Computed values

We ran rVV10 on HfZrPtSe6 (space group Cm, No. 8) and found that its incompressibility is 36 GPa. We ran r2SCAN+SOC on the (311) surface of fluorite-type RaF2 (slab thickness = 9.5 Å) and found that its computed minimum direct band gap is 5.327 eV. When a Cd_{Ag} center in Co7Ag (space group P1, No. 1) (1/4 substitution) is calculated with r2SCAN meta-GGA, the ΔE_sub is 0.03 eV. We ran MACE-MPA-0 (machine-learned potential) on Ni2CuAgInSn (space group Amm2) and found that its atomic volume is 17.9 Å³ per atom. When AmOBr (space group P4/nmm, No. 129) is calculated with LDA+U, the maximum atom-resolved spin moment is 5.316 μ_B. When the (010) surface of Ag2SiTe3 (space group Cmc2_1, No. 36) (slab thickness = 7.6 Å) is calculated with r2SCAN meta-GGA, the electron affinity χ is 4.04 eV. We ran r2SCAN+D4 on the (100) surface of Mg2Zn3S5 (space group Imm2, No. 44) (slab thickness = 5.8 Å) and found that its surface formation energy is 0.72 J/m2. We ran mBEEF on a (11-20) slab of BaTiF6 (≈7-Å-thick layer) and found that its electron affinity χ is 4.57 eV. We ran SevenNet-l3i5 (machine-learned potential) on the (110) surface of Ca2BiF (space group P21/c) (10.6 Å film) and found that its surface formation energy is 0.45 J/m2. When the (001) surface of K2MgH4 (space group I4/mmm, No. 139) (slab thickness = 13.4 Å) is calculated with BEEF-vdW, the E_vac − E_VBM is 3.90 eV. We ran sX-LDA on Ba3GeO (space group Pnma, No. 62) and found that its computed minimum direct band gap is 0.381 eV. When it is measured, the optical gap is 0.58 eV (at an unstated temperature, by diffuse reflectance, on a polycrystal). We ran HSE06 hybrid DFT on Ti3Se4 (space group C2/m, No. 12) and found that its computed VBM–CBM gap is 0.00 eV. Measurements on Ti3Se4 (C2/m) find a band gap of 0 eV (metallic, no gap). We ran DFT-LDA on CsNaCuP (space group P2_1/m, No. 11) and found that its ΔEf is -0.34 eV atom⁻¹. When the (101) surface of BaLa2O2 (space group I4/mmm, No. 139) (slab thickness = 12.2 Å) is calculated with r2SCAN meta-GGA, the density of states within about 0.2 eV of the Fermi energy is 0.926 states/eV per atom. We ran r2SCAN meta-GGA on the (11-20) surface of ZnAlSbTe (space group R3m, No. 160) (slab thickness = 6.5 Å) and found that its surface formation energy is 0.51 J/m2. When the (100) surface of HfWS4 (space group P2_1, No. 4) (slab thickness = 11.3 Å) is calculated with DFT (PBEsol), the surface formation energy is 0.64 J/m2. We ran DFT (PBEsol) on a Ti_{Sc} center in ScNi2Ag (space group P4/mmm, No. 123) (1/8 substitution) and found that its density of states within about 0.4 eV of the Fermi energy is 0.588 states/eV per atom. When a Mo_{Sb} center in tetradymite-type Sb2SeTe2 (1/14 substitution) is calculated with rVV10, the computed electronic gap between occupied and empty levels is 0.000 eV. We ran rev-vdW-DF2 on a neutral V_{I} center in Ra2AsI (space group R-3m, No. 166) (28-atom host supercell) (remark: doubtful: the moment doesn't fit the electron count, so bands are partly filled on this k-mesh) and found that its M_tot per cell is 0.770 μ_B and its maximum atom-resolved spin moment is 0.010 μ_B. We ran PET-OMAD-S (machine-learned potential) on the (100) surface of YCu4As2 (space group P42/mnm) (11.0 Å film) and found that its surface formation energy is 1.14 J/m2. We ran AM05 on a Sb_{Te} center (site 2 of 4) in Cd5Hg3Se2Te6 (space group Pmm2, No. 25) (1/12 substitution) (remark: doubtful) and found that its M_tot per cell is 0.319 μ_B and its maximum atom-resolved spin moment is 0.039 μ_B. We ran HSE12s on Ti2Mo2S7Te (space group P3m1, No. 156) and found that its maximum atom-resolved spin moment is 0.531 μ_B. We ran SOGGA on Pt substituting for Ir in TiFeIrIn (space group F-43m) (1 in 8) and found that its density of states within about 0.4 eV of the Fermi energy is 0.461 states/eV per atom, its M_tot per cell is 0.089 μ_B and its maximum atom-resolved spin moment is 0.956 μ_B. We ran HSE12s on a 2D form of TaWMo3S10 (space group Cm, No. 8) (2-layer-thick film) and found that its vacuum work function is 6.12 eV. When the (001) surface of Sc3InN4 (space group Pmmn, No. 59) (slab thickness = 12.7 Å) is calculated with HSE12, the E_vac − E_VBM is 4.86 eV. When Ru8PtRh3 (space group C2, No. 5) (far configuration) is calculated with TM (remark: doubtful: it includes the strain energy of another functional's geometry), the pair binding energy (negative = bound) is 0.106 eV. When the (001) surface of BaScTe3 (space group C2/m, No. 12) (slab thickness = 8.1 Å) is calculated with HISS+SOC, the E_vac − E_VBM is 5.13 eV. We ran DFT (PBEsol) on the (100) surface of Cr4Ga (space group I4/m, No. 87) (slab thickness = 9.5 Å) (remark: doubtful) and found that its net magnetization is 0.05 μ_B/atom. We ran HSE06 hybrid DFT on GeSi2 (space group P2_1/m, No. 11) and found that its computed minimum direct band gap is 1.196 eV. We ran r2SCAN meta-GGA on a neutral V_{Ru} center (site 3 of 3) in CrRu5Si4 (space group P4/mmm, No. 123) (40-atom host supercell) (remark: not the ground state) and found that its mean outward relaxation of the nearest neighbours around the defect is -0.020 Å and its displacement d_max of the most displaced host atom is 0.065 Å. We ran mBEEF on La3ZnO6 (space group Cmc21) and found that its density of states within about 0.4 eV of the Fermi energy is 0.914 states/eV per atom. We ran r2SCAN+SOC on the (0001) surface of hexagonal K3Bi (space group P63/mmc) (16.3 Å film) (remark: doubtful: it includes the strain energy of another functional's geometry) and found that its surface formation energy is 0.20 J/m2.